Calculated properties

Cl2CsRb (space group P4/mmm, tetragonal) by DFT-PBE → Voigt–Reuss–Hill shear modulus 7.59 GPa, isotropic Young's modulus in the Voigt–Reuss–Hill (VRH) scheme 19.59 GPa, second-order elastic constant C11 35.71 GPa, second-order elastic constant C12 5.16 GPa, second-order elastic constant C13 5.50 GPa
CdMgSe4Zn2 (space group P-42m, tetragonal) by SCAN → effective mass of electrons 0.13 m_0
BaPbS6Ti2 (space group P4/mmm, tetragonal) by DFT-PBEsol → mean atomic volume 21.2 Å³/atom
AlN (aluminium nitride), -4.5% equibiaxial strain in (11-20) by DFT-PBE (remark: without LO-TO splitting) → maximum zone-center phonon frequency (no LO-TO splitting) 752 cm-1 [experimental value: AlN (F-43m): highest zone-centre phonon 646 cm⁻¹ (film, infrared spectroscopic ellipsometry)]
wurtzite magnesium monoxide (space group P63mc, hexagonal), +0.75% equibiaxial strain in (0001) by DFT-PBE → calculated E_g^dir 3.322 eV [experimental value: unstrained MgO (Fm-3m): band gap 7.7 eV (approximate)]
HfN8Si5 (space group I-4, tetragonal) by HSE06@PBE → calculated E_g^dir 4.851 eV
Al2As5Ga3 (space group Imm2, orthorhombic) by PBE+D3+SOC → effective mass of electrons 0.07 m_0
GeSi3O8 (space group C2), +0.8% biaxial strain in the (001) plane by HSE06@PBE → calculated E_g^dir 6.714 eV
CHf2N4Ti3 (space group R3m, rhombohedral), -2% equibiaxial strain in (0001) by DFT-PBE → ε_zz (z normal to the (0001) plane) 1.462 %
Nb3P4Ta (space group Pmm2, orthorhombic) by PET-OMAD-S (machine-learned potential) → mean atomic volume 15.5 Å³/atom
Ba2O9SrTi3 (space group Cmmm, orthorhombic), -1% equibiaxial strain in (001) by rigid-ion Morse (force field) → mean atomic volume 12.5 Å³/atom
As2Ga3N (space group P3m1, trigonal) by DFT (LDA) → second-order elastic constant C33 193.7 GPa, second-order elastic constant C44 41.93 GPa, ν_VRH 0.300, Vickers hardness (empirical model) 6.234 GPa, speed of sound (longitudinal, polycrystalline) 5.058 km/s, transverse acoustic velocity v_T in polycrystalline form 2.702 km/s
ZrSiO4 (space group P21/c) by DFT-r2SCAN → average nearest-neighbor distance at the 6-coordinate Zr site 2.090 Å
B4Cr2Re9V (space group Amm2, orthorhombic) by DFT-PBE → max. atomic spin moment m_s 0.000 Bohr magnetons
BaHf2O6Sr (space group P4/mmm, tetragonal), uniaxial strain ε = +2% along [001] by DFT-PBEsol → a 4.119 Å, lattice parameter c 8.431 Å, crystallographic density D_x 7.870 g/cm^3, mean nearest-neighbour (NN) spacing 2.239 Å, minimum distance from Sr to its nearest neighbors 2.908 Å, maximum first-shell Sr–neighbour separation r_max 2.913 Å
MgHfO3 (space group Pnma) by DFT-PBEsol → effective mass of electrons 0.41 m_0
HfRh3 (space group Pm-3m, cubic) by DFT (LDA) → density of states within about 0.2 eV of the Fermi energy 0.863 states/eV per atom, average v_F 4.393 10⁵ m/s
GeIrNiSi (space group Pmc21, orthorhombic), uniaxial strain ε = -0.5% along [010] by BLYP → calculated band gap 0.00 eV
Hf2O8SnZr (space group C2/m, monoclinic) by r2SCAN+rVV10 (remark: doubtful: it includes the strain energy of another functional's geometry) → formation enthalpy -3.34 eV per atom
FePtPdNi (space group Pmmm), -1% uniaxial strain along [001] by optB86b-vdW → net spin moment 1.16 μB per atom
MgSnAs2 (space group R3m), +1.5% uniaxial strain along [0001] by DFT-PBE → a 4.329 Å, lattice parameter c 21.39 Å, crystallographic density D_x 4.203 g/cm^3, mean nearest-neighbour (NN) spacing 2.618 Å, minimum distance from Sn to its nearest neighbors 2.579 Å, maximum first-shell Sn–neighbour separation r_max 2.756 Å
Co2Hf3Si3 (space group Cmcm, orthorhombic), (001) biaxial strain, ε_∥ = +2%, ε_⊥ = 0 by DFT-PBE → mean nearest-neighbour (NN) spacing 2.484 Å, minimum distance from Si to its nearest neighbors 2.304 Å, maximum first-shell Si–neighbour separation r_max 3.081 Å
A15 IrMo3, +0.75% equibiaxial strain in (110) by DFT (LDA) → calculated band gap 0.00 eV [experimental value: unstrained IrMo3 (Pm-3n): band gap 0 eV (a metal, no gap)]
NbO6Pb2Zr (space group R3m, rhombohedral) by MACE-MPA-0 (machine-learned potential) → mean atomic volume 14.8 Å³/atom
cuprite red copper oxide, +1.2% equibiaxial strain in (111) by revPBE+D3 → mean atomic volume 13.2 Å³/atom [experimental value: unstrained Cu2O (Pn-3m): volume 12.97 Å³/atom (diffraction)]
CMoSiW (space group P3m1, trigonal), -1% equibiaxial strain in (0001) by DFT-PBE → density of states within about 0.2 eV of the Fermi energy 0.365 states/eV per atom, average v_F 4.265 10⁵ m/s, E(ε) − E(0) 3.995 meV/atom, mean in-plane normal stress in the tension-positive convention -5.021 GPa
BaSi (space group Cmcm) by DFT-PBE → mean atomic volume 31.9 Å³/atom [experimental value: volume 30.97 Å³/atom (diffraction)]
AlSbSe2Te (space group R3m, rhombohedral) by SevenNet-l3i5+D3(BJ) (machine-learned potential) (remark: without LO-TO splitting) → maximum zone-center phonon frequency (no LO-TO splitting) 285 cm-1
GaIn3SSe3 (space group P3m1, trigonal) by GW (G₀W₀@PBE) → calculated band gap 1.27 eV
CdGa4O8Zn (space group F-43m, cubic), -1.5% equibiaxial strain in (001) by DFT-PBEsol → E(ε) − E(0) 3.011 meV/atom, mean in-plane normal stress in the tension-positive convention -2.805 GPa
AlGaN2 (space group R3m, rhombohedral) by DFT-PBEsol → mean atomic volume 11.7 Å³/atom
cristobalite-type BAsO4 (space group I-4), +3% biaxial strain in the (110) plane by HSE06@PBE → calculated band gap 6.40 eV